In3AsSb2 in P3m1 / PBEsol / average volume per atom 32.5 A^3/atom
TiVGeSi3 in C2 / PBEsol / average volume per atom 13.5 A^3/atom
Si6CGe5 in Cm / GFN1-xTB (tight binding) / average volume per atom 20.7 A^3/atom
NaLiSe in F-43m, cubic / PBE / average volume per atom 22.8 A^3/atom
AgCl in P6_3mc, hexagonal / PBEsol / average volume per atom 25.5 A^3/atom; vs observed: AgCl (Fm-3m): volume = 21.33 Å³/atom (diffraction)
SnSiGe2 in P-4m2 / PET-OMAD-S (machine-learned potential) / average volume per atom 24.6 A^3/atom
ordered Sn0.375Ge0.625 in P-43m, cubic / GFN1-xTB (tight binding) / average volume per atom 27.1 A^3/atom
GaAs / PBE / average volume per atom 24.0 A^3/atom; vs observed: volume = 22.59 Å³/atom (diffraction)
Si / LDA / average volume per atom 19.8 A^3/atom; vs observed: volume = 20.02 Å³/atom (300 K, diffraction)
B2 ScAg in Pm-3m / PBE / average volume per atom 20.3 A^3/atom; vs observed: volume = 19.86 Å³/atom (diffraction)
TlPbI3 in Cmcm, orthorhombic / PET-OMAD-S (machine-learned potential) / average volume per atom 39.6 A^3/atom; vs observed: volume = 40.81 Å³/atom (diffraction)
HfSiC2 in P63mc / PET-OMat-S+D3(BJ) (machine-learned potential) / average volume per atom 13.1 A^3/atom
Cs2LiGaH6 in P-3m1 / LDA / average volume per atom 14.6 A^3/atom
BiSbSe3 in R3m / PET-OMat-S+D3(BJ) (machine-learned potential) / average volume per atom 27.4 A^3/atom
ordered Ta0.5Nb0.5Te4 in P422, tetragonal / SevenNet-0 (machine-learned potential) / average volume per atom 30.6 A^3/atom
ZnCd4S4Se in Cm, monoclinic / r2SCAN / average volume per atom 24.8 A^3/atom
ordered Hf2.5Zr0.5N4 in I-4, tetragonal / PBEsol / average volume per atom 15.2 A^3/atom
ordered Sn0.25Ge0.75Te in R3m, rhombohedral / PBEsol / average volume per atom 27.7 A^3/atom
Mg2ZnCd3O6 in Cm, monoclinic / r2SCAN / average volume per atom 13.9 A^3/atom
Ga2SeS in R3m / PBE+D3(BJ) / average volume per atom 23.2 A^3/atom
W2TiSnS8 in C2/m, monoclinic / PBEsol / average volume per atom 19.9 A^3/atom
CdSn2O3 in C2/m, monoclinic / r2SCAN / average volume per atom 17.7 A^3/atom
CaMg3F8 in Pm-3m / vdW-DF-cx / average volume per atom 11.2 A^3/atom
Al6As2PSb3 in Cm / optB88-vdW / average volume per atom 26.3 A^3/atom